At the hybrid DFT (HSE06) level, pyrochlore lutetium titanate (Fd3̄m) (-1% biaxial strain parallel to (001)) shows a calculated smallest direct gap of 4.080 eV.
At the vdW-DF-cx+U level, Pb₆SSe₅ (Cm) shows a calculated smallest direct gap of 1.189 eV.
At the DFT (r2SCAN) level, ordered Cd₀.₂₅Zn₀.₇₅O (R3m) shows a calculated smallest direct gap of 0.499 eV. Measurements on Cd0.25Zn0.75O (alloy, P63mc) find a band gap of 2.46 eV (film, near-band-edge luminescence).
According to PBEsol+SOC, KCsBrI (P4mm) (+2% biaxial strain in (100), no Poisson relaxation) has a calculated smallest direct gap of 3.590 eV.
At the DFT (r2SCAN) level, InGaAl2S6 (P-3m1) shows a calculated smallest direct gap of 1.575 eV.
At the SCAN level, PbBa₂GeF₁₂ (C2/m) shows a calculated smallest direct gap of 3.873 eV.
According to WC, cadmium diphosphide (I4₁22) (+3% shear deformation between [110] and [001]) has a calculated smallest direct gap of 1.462 eV. Measurements on unstrained CdP2 (P43212) find a band gap of 2.02 eV (single crystal, 293 K).
At the DFT-PBE level, PbFCl-type SrFBr shows a calculated smallest direct gap of 4.990 eV.
At the PBE0@PBE level, Li2O (Fm-3m) (+3.6% biaxial strain in the (001) plane, other dimensions held) shows a calculated smallest direct gap of 6.984 eV.
According to DFT (r2SCAN), a sheet of NbAlAs₂Br₂ (ε_biax = +1.6% in plane) has a calculated smallest direct gap of 1.022 eV.
According to GW (G0W0 from PBE), AlTlSe₂ (I4/mcm) has a calculated smallest direct gap of 0.965 eV.
According to optB88-vdW, titanium dioxide(B) (C2/m) (+1.2% biaxial strain parallel to (010)) has a calculated smallest direct gap of 2.908 eV. In the lab, unstrained TiO2 (anatase, I41/amd) shows a smallest direct gap of 3.98 eV (experiment quoted from earlier work).
According to GW (G0W0 from PBE), Ga₂B₂N₃P (Pmm2) (at 2 GPa) has a calculated smallest direct gap of 2.859 eV.
According to DFT-PBE, vacancy-ordered double perovskite Cs2SnBr6 (Fm-3m) (on the lattice of Cs2SnCl6) has a calculated smallest direct gap of 1.156 eV.
At the HSE06@PBE level, ordered Ga₀.₅Al₀.₅N (Cm) shows a calculated smallest direct gap of 4.244 eV.
At the GW (G0W0 from PBE) level, ordered AlP₀.₆As₀.₄ (R3m) shows a calculated smallest direct gap of 2.998 eV.